Calculated properties

## BiSb3S2Te4 (Cm)
SevenNet-l3i5+D3(BJ) (machine-learned potential) results
GH: 16.74 GPa
VRH-averaged elastic modulus E: 43.71 GPa
Γ-point frequency of the computational cell's topmost phonon branch: 199.2 cm⁻¹

## C15 YRh₂, neutral B interstitial defect, cell size N_atoms = 24
DFT (r2SCAN) results
near-Fermi-level density of states (DOS, window half-width ≈ 0.4 eV): 0.649 states/eV per atom

## Cd2 S1 Se1 (P3m1), neutral Se monovacancy (site 1 of 2), 32-atom supercell, elemental reference states
DFT (PBEsol) results
defect formation energy: 2.6 eV

## Ba1 Hf1 O6 Sr1 Ti1 (Pmmm)
DFT (PBEsol) results
effective mass of electrons: 0.61 m₀

## marcasite-type CuSe₂, (100)-oriented surface, 9.9-Å-thick slab
optB88-vdW results
remark: doubtful: it includes the strain energy of another functional's geometry
surface energy γ: 0.6 J/m^2

## CdI2-type SnSe₂, nanosheet, 3-layer slab
HSEsol results
ionization energy: 6.5 eV

## Ge1 Si7 (R3), neutral Si monovacancy (site 3 of 3), 32-atom supercell, Si-rich conditions
PET-MAD-S 1.6 (machine-learned potential) results
defect formation energy: 2.0 eV

## Ag2 Br1 Cl1 (R3̄m), (112̄0)-oriented surface, 7.9-Å-thick slab
HSE06@PBE results
calculated bandgap energy: 2.4 eV

## Cr2 N5 Ti3 (R3̄m)
DFT (r2SCAN) results
remark: not the ground state
near-Fermi-level density of states (DOS, window half-width ≈ 0.4 eV): 0.285 states/eV per atom
spin polarization near EF: -17.64 %
largest local magnetic moment (spin contribution): 2.304 Bohr magnetons

## Ni3 Ru1 Si8 (Pm3̄m)
RPBE results
remark: doubtful
near-Fermi-level density of states (DOS, window half-width ≈ 0.4 eV): 0.245 states/eV per atom

## α-Li₂O, Pb-for-Li substitution, substitution level 1/16
DFT (PBEsol) results
lattice parameter a: 4.842 Å
mean dopant–neighbour distance over the 4 closest atoms: 2.339 Å
relative change in volume per atom: 17.75 %

## Heusler Co₂FeSi, neutral Fe-on-Co antisite defect, 32-atom supercell, elemental reference states
DFT (PBE) results
remark: doubtful: it includes the strain energy of another functional's geometry
defect formation energy: -0.2 eV

## NaInSe2 (R-3m), (11-20) surface, 7.9 Å film
DFT (PBEsol) results
calculated minimum direct energy gap: 1.815 eV

## Ca1 O3 Ti1 (Imma)
DFT (r2SCAN) results
average volume per atom: 11 A^3/atom
measured: Ca1 O3 Ti1 (Pnma): volume = 11.17 Å³/atom (298 K, diffraction)

## FeSi-type RuGe, (001)-oriented surface, 4.8-Å-thick slab
DFT (PBE) results
workfunction: 4.6 eV

## Ga1 In1 N2 (R3̄m), (112̄0)-oriented surface, 9.5-Å-thick slab
DFT (PBE) results
surface energy γ: 1.2 J/m^2